{"compound": "Al2CuTi3", "space_group": "P4/mmm", "method": "DFT-HSE06", "formation enthalpy [eV per atom]": -0.29}
{"compound": "ordered CuGaS0.5Te1.5", "space_group": "C2", "method": "DFT-PBEsol", "formation enthalpy [eV per atom]": -0.31}
{"compound": "AlN3Sc2", "space_group": "Immm", "system": "+2.4% [010] uniaxial strain", "method": "SevenNet-l3i5 (machine-learned potential)", "strain energy Es [meV/atom]": 4.559, "applied uniaxial stress (σ > 0 for tension) [GPa]": 5.597}
{"compound": "CH2ClF", "space_group": "P21", "system": "at p = 2 GPa", "method": "HSE06+D3", "lattice parameter along the a axis [Å]": 4.877, "lattice constant b [Å]": 3.943, "lattice parameter c [Å]": 6.411, "volumetric mass density [g cm⁻³]": 1.944, "avg. NN distance rNN [Å]": 1.276, "shortest C–neighbor distance in the first coordination shell [Å]": 1.083, "measured": "CH2ClF (P21): a = 6.768, b = 4.148, c = 5.021 Å (30 K, neutron powder diffraction, on the paper's own axes)"}
{"compound": "CuGeTi2", "space_group": "P4/mmm", "system": "-1% equibiaxial strain in (001)", "method": "PET-OMat-S (machine-learned potential)", "strain energy Es [meV/atom]": 1.082, "avg. in-plane stress (+ = tension) [GPa]": -1.206}
{"compound": "AuN2SiTi4", "space_group": "P-6m2", "method": "DFT-PBEsol", "lowest Γ-point phonon frequency excluding acoustic modes (imaginary reported as negative) [cm-1]": 84.73, "ab-plane electron-phonon resistivity at 300 K [μΩ-cm]": 22.64, "c-axis resistivity due to electron-phonon scattering at 300 K [μΩ-cm]": 102.1, "electron-phonon coupling strength λ": 0.313, "electronic mean free path ℓ at 300 K [nm]": 6.494}
{"compound": "Mg3Au2In", "space_group": "P4/mmm", "method": "MACE-MPA-0 (machine-learned potential)", "formation enthalpy [eV per atom]": -0.44}
{"compound": "GeIn", "space_group": "Fd-3m", "method": "DFT-PBEsol", "formation enthalpy [eV per atom]": 0.21}
{"compound": "CdCoMg2Zn2", "space_group": "C2/m", "method": "r²SCAN+SOC", "calculated VBM–CBM gap [eV]": 0.00}
{"compound": "As2CdIn2P2Si", "space_group": "Fmm2", "method": "optB88-vdW", "calculated VBM–CBM gap [eV]": 0.58}
{"compound": "CuTiZr2", "space_group": "P4/mmm", "method": "SevenNet-0 (machine-learned potential)", "remark": "doubtful: it relaxed to a cell whose proportions differ from the given one's by over 8%", "formation enthalpy [eV per atom]": -0.08}
{"compound": "WOCl4", "space_group": "I4", "system": "-0.5% biaxial strain in the (001) plane", "method": "r²SCAN+rVV10", "remark": "without LO-TO splitting", "highest optical phonon frequency at Γ [cm-1]": 822}
{"compound": "O4ScY", "space_group": "Cm", "method": "OFR2", "formation enthalpy [eV per atom]": -3.06}
{"compound": "AlV2", "space_group": "Cmcm", "system": "+2% equibiaxial strain in (010)", "method": "GAM", "calculated VBM–CBM gap [eV]": 0.00}
{"compound": "ordered In0.5Ga0.25Al0.25As", "space_group": "P3m1", "method": "PET-OMat-S (machine-learned potential)", "average lattice thermal conductivity at 300 K [W/m·K]": 13.60, "basal-plane (⊥ c) lattice thermal conductivity at T = 300 K [W/m·K]": 15.62, "c-axis κ_lat at 300 K [W/m·K]": 9.550, "average lattice thermal conductivity of the isotopically pure crystal at 300 K [W/m·K]": 13.66}
{"compound": "ordered Ga0.5Al0.5As0.5Sb0.5", "space_group": "R3m", "system": "applied [11-20]–[0001] shear of +3%", "method": "PBEsol0", "calculated VBM–CBM gap [eV]": 1.09}